DFT results

B<sub>2</sub>Al<sub>5</sub>As<sub>5</sub>Sb<sub>2</sub> [R3m] | hybrid DFT (HSE06) | calculated VBM–CBM gap 1.34 eV
KLiO2 [P63/mmc] | DFT (LDA) | calculated VBM–CBM gap 2.48 eV
ordered Sn<sub>0.25</sub>Si<sub>0.25</sub>Ge<sub>0.5</sub> [Cm], biaxially strained by -1% in the (100) plane | optB88-vdW | calculated VBM–CBM gap 0.00 eV
CeAuSn [P6<sub>3</sub>mc], uniaxial ε_[0001] = +2%, ε<sub>⊥</sub> = 0 | DFT-PBEsol | calculated VBM–CBM gap 0.00 eV
vacancy-ordered double perovskite cesium hexaiodoplatinate, biaxially strained by -2.4% in the (001) plane | DFT (r2SCAN) | calculated VBM–CBM gap 0.54 eV [lab value: unstrained Cs2PtI6 (Fm-3m): optical gap 1.3 eV (powder, UV-vis-NIR with integrating sphere)]
KNi<sub>2</sub>In<sub>9</sub> [P6/mmm] | DFT-PBEsol | calculated VBM–CBM gap 0.00 eV
ordered WS<sub>0.75</sub>SeTe<sub>0.25</sub> [Cm] | PBE0@PBE | calculated VBM–CBM gap 2.01 eV
cubic yttrium(III) oxide | BLYP (remark: doubtful: the k-points may have missed a band edge, or a crossing of bands) | calculated VBM–CBM gap 4.29 eV [lab value: band gap 5.6 eV (cubic)]